Calculations on 6H-BaO3Ru with DFT-r2SCAN yield an a of 5.720 angstrom, a cell parameter along the c axis of 14.01 angstrom, a ρ_calc of 7.189 g/cm3 and an average nearest-neighbor distance ⟨dNN⟩ of 2.165 angstrom. In experiments on BaO3Ru (P63/mmc), a = 5.713, c = 14.05 Å (6-layer polytype, diffraction).

Calculations on ordered ZrIn0.5Al0.25Ga0.25 (Cmmm, no. 65) (-1% biaxial strain in the (001) plane) with DFT-r2SCAN yield an a of 6.108 angstrom, a unit-cell edge length b of 8.518 angstrom, a cell parameter along the c axis of 12.44 angstrom, a ρ_calc of 7.093 g/cm3, an average nearest-neighbor distance ⟨dNN⟩ of 3.037 angstrom and a shortest center-to-vertex distance in the Zr coordination polyhedron of 3.027 angstrom.

Calculations on AlB2-type B2Cr with DFT-PBEsol yield an a of 2.988 angstrom, a cell parameter along the c axis of 2.884 angstrom, a ρ_calc of 5.483 g/cm3, an average nearest-neighbor distance ⟨dNN⟩ of 1.899 angstrom, a shortest center-to-vertex distance in the B coordination polyhedron of 1.725 angstrom and a maximum first-shell B–neighbour separation r_max of 1.725 angstrom. Measurements on it find a = 2.969 Å (hexagonal) and a density of 5.2 g/cm³.

With r2SCAN+rVV10, we obtain for S2Se2SnTi (C2/m, no. 12) (+1.6% biaxial strain in the (100) plane) an a of 13.37 angstrom, a unit-cell edge length b of 3.645 angstrom, a cell parameter along the c axis of 6.476 angstrom, a ρ_calc of 4.655 g/cm3, an average nearest-neighbor distance ⟨dNN⟩ of 2.525 angstrom and a shortest center-to-vertex distance in the Ti coordination polyhedron of 2.474 angstrom.

Calculations on Ruddlesden-Popper Ba2O4Zr (I4/mmm, no. 139) (+3% uniaxial strain along [001]) with DFT-HSE06 yield an a of 4.158 angstrom, a cell parameter along the c axis of 13.82 angstrom, a ρ_calc of 5.973 g/cm3, an average nearest-neighbor distance ⟨dNN⟩ of 2.284 angstrom, a shortest center-to-vertex distance in the O coordination polyhedron of 2.079 angstrom and a maximum first-shell O–neighbour separation r_max of 2.139 angstrom. As measured, unstrained Ba2O4Zr (I4/mmm) has a = 4.205, c = 13.587 Å (diffraction).

Calculations on Ca6HfS8 (Fm-3m, no. 225) (+3% uniaxial strain along [111]) with DFT-HSE06 yield an a of 11.37 angstrom, a ρ_calc of 3.053 g/cm3, an average nearest-neighbor distance ⟨dNN⟩ of 2.714 angstrom, a shortest center-to-vertex distance in the S coordination polyhedron of 2.574 angstrom, a maximum first-shell S–neighbour separation r_max of 2.872 angstrom and a mean transverse normal strain of -0.716 %.

Calculations on C40 Si2Ti (at 1.5 GPa) with DFT-r2SCAN yield an a of 4.689 angstrom, a cell parameter along the c axis of 6.544 angstrom, a ρ_calc of 4.160 g/cm3, an average nearest-neighbor distance ⟨dNN⟩ of 2.557 angstrom, a shortest center-to-vertex distance in the Ti coordination polyhedron of 2.578 angstrom and a maximum first-shell Ti–neighbour separation r_max of 2.748 angstrom. In the lab, Si2Ti (P6422) shows a = 4.69, c = 6.49 Å (film, Bragg-Brentano X-ray diffraction). In the lab, Si2Ti (orthorhombic, Fddd) at ambient pressure shows a density of 4150 kg/m³.

Calculations on In3GaNAs3 (R3m) with DFT-r2SCAN yield an a of 4.078 angstrom, a cell parameter along the c axis of 40.26 angstrom, a ρ_calc of 5.610 g/cm3, an average nearest-neighbor distance ⟨dNN⟩ of 2.432 angstrom, a shortest center-to-vertex distance in the In coordination polyhedron of 2.151 angstrom and a maximum first-shell In–neighbour separation r_max of 2.620 angstrom.

With r2SCAN+D3(BJ), we obtain for Nb2S10Sn3 (C2/m, no. 12) an a of 32.48 angstrom, a unit-cell edge length b of 3.573 angstrom, a cell parameter along the c axis of 5.802 angstrom, a ρ_calc of 4.254 g/cm3, an average nearest-neighbor distance ⟨dNN⟩ of 2.468 angstrom and a cell angle beta (conventional cell) of 90.27 degrees.

With DFT-HSE06, we obtain for Ir5Sb5Ta4 (I-4, no. 82) an a of 9.691 angstrom, a cell parameter along the c axis of 6.193 angstrom, a ρ_calc of 13.10 g/cm3 and an average nearest-neighbor distance ⟨dNN⟩ of 2.600 angstrom.

With r2SCAN+rVV10, we obtain for C2GePb (P3m1, no. 156) (at 2 GPa) an a of 3.269 angstrom, a cell parameter along the c axis of 25.80 angstrom, a ρ_calc of 8.454 g/cm3, an average nearest-neighbor distance ⟨dNN⟩ of 1.996 angstrom, a shortest center-to-vertex distance in the C coordination polyhedron of 1.521 angstrom and a maximum first-shell C–neighbour separation r_max of 2.291 angstrom.

Calculations on BaMnO8S2 (R-3, no. 148) with DFT-r2SCAN yield an a of 4.949 angstrom, a cell parameter along the c axis of 22.12 angstrom, a ρ_calc of 4.081 g/cm3 and an average nearest-neighbor distance ⟨dNN⟩ of 1.654 angstrom.

Calculations on Ag4BiSn (F-43m, no. 216) with DFT-r2SCAN yield an a of 7.982 angstrom, a ρ_calc of 9.915 g/cm3 and an average nearest-neighbor distance ⟨dNN⟩ of 2.982 angstrom.

Calculations on Rh2Ta (Cmmm, no. 65) (+1.5% biaxial strain in the (100) plane) with DFT-r2SCAN yield an a of 3.853 angstrom, a unit-cell edge length b of 12.19 angstrom, a cell parameter along the c axis of 3.871 angstrom, a ρ_calc of 14.13 g/cm3, an average nearest-neighbor distance ⟨dNN⟩ of 2.704 angstrom and a shortest center-to-vertex distance in the Rh coordination polyhedron of 2.687 angstrom.

Calculations on CoRu5Sn6 (C2/m, no. 12) (-2.4% biaxial strain in the (001) plane) with DFT-PBEsol yield an a of 10.61 angstrom, a unit-cell edge length b of 8.424 angstrom, a cell parameter along the c axis of 5.585 angstrom, a ρ_calc of 9.503 g/cm3, an average nearest-neighbor distance ⟨dNN⟩ of 2.616 angstrom and a shortest center-to-vertex distance in the Ru coordination polyhedron of 2.563 angstrom.

Calculations on CrMo4Si3 (I4/mcm, no. 140) with DFT-r2SCAN yield an a of 9.578 angstrom, a cell parameter along the c axis of 4.772 angstrom, a ρ_calc of 7.890 g/cm3, an average nearest-neighbor distance ⟨dNN⟩ of 2.485 angstrom, a shortest center-to-vertex distance in the Cr coordination polyhedron of 2.386 angstrom and a maximum first-shell Cr–neighbour separation r_max of 2.465 angstrom.

Calculations on ordered ScP0.5As0.5 (R-3m, no. 166) with DFT-r2SCAN yield an a of 3.818 angstrom, a cell parameter along the c axis of 18.74 angstrom, a ρ_calc of 4.123 g/cm3 and an average nearest-neighbor distance ⟨dNN⟩ of 2.688 angstrom.

With DFT-PBEsol, we obtain for B4Mn (Pnnm, no. 58) an a of 4.572 angstrom, a unit-cell edge length b of 5.338 angstrom, a cell parameter along the c axis of 2.920 angstrom, a ρ_calc of 4.574 g/cm3, an average nearest-neighbor distance ⟨dNN⟩ of 1.770 angstrom and a shortest center-to-vertex distance in the B coordination polyhedron of 1.712 angstrom. In experiments on B4Mn (monoclinic), the density is 4.45 g/cm³ (theoretical density).

Calculations on Cu2SiSe3 (P21/c) (+1.5% biaxial strain in the (001) plane) with DFT-PBEsol yield an a of 6.433 angstrom, a unit-cell edge length b of 6.518 angstrom, a cell parameter along the c axis of 13.28 angstrom, a ρ_calc of 5.322 g/cm3, an average nearest-neighbor distance ⟨dNN⟩ of 2.336 angstrom and a shortest center-to-vertex distance in the Si coordination polyhedron of 2.256 angstrom. As measured, unstrained Cu2SiSe3 (β, monoclinic, Cc) has a density of 5.15 g/cm³.

With DFT-r2SCAN, we obtain for CrFeO6Sr4 (C2/m, no. 12) (+0.8% uniaxial strain along [001]) an a of 5.262 angstrom, a unit-cell edge length b of 12.94 angstrom, a cell parameter along the c axis of 5.307 angstrom, a ρ_calc of 5.119 g/cm3, an average nearest-neighbor distance ⟨dNN⟩ of 2.163 angstrom and a shortest center-to-vertex distance in the Sr coordination polyhedron of 2.505 angstrom.

With DFT-PBEsol, we obtain for CoRh4Zr5 (P4/mmm, no. 123) an a of 3.238 angstrom, a cell parameter along the c axis of 16.10 angstrom, a ρ_calc of 9.116 g/cm3 and an average nearest-neighbor distance ⟨dNN⟩ of 2.792 angstrom.

Calculations on AgAl5CuPt (P4mm, no. 99) (-1.5% uniaxial strain along [001]) with DFT-r2SCAN yield an a of 2.842 angstrom, a cell parameter along the c axis of 14.77 angstrom, a ρ_calc of 6.978 g/cm3, an average nearest-neighbor distance ⟨dNN⟩ of 2.667 angstrom, a shortest center-to-vertex distance in the Pt coordination polyhedron of 2.636 angstrom and a maximum first-shell Pt–neighbour separation r_max of 2.842 angstrom.

Calculations on Ag2GeS4Sr (Pmn21, no. 31) (+1.5% biaxial strain in the (100) plane) with DFT-HSE06 yield an a of 8.994 angstrom, a unit-cell edge length b of 6.754 angstrom, a cell parameter along the c axis of 6.591 angstrom, a ρ_calc of 4.183 g/cm3, an average nearest-neighbor distance ⟨dNN⟩ of 2.386 angstrom and a shortest center-to-vertex distance in the S coordination polyhedron of 2.203 angstrom. When unstrained Ag2GeS4Sr (tetragonal, I-42m) is measured, the density is 4.688 g/cm³ (calculated from X-ray cell).

With DFT-PBEsol, we obtain for Fe3Cu (P63/mmc) an a of 4.958 angstrom, a cell parameter along the c axis of 4.031 angstrom, a ρ_calc of 8.944 g/cm3 and an average nearest-neighbor distance ⟨dNN⟩ of 2.415 angstrom.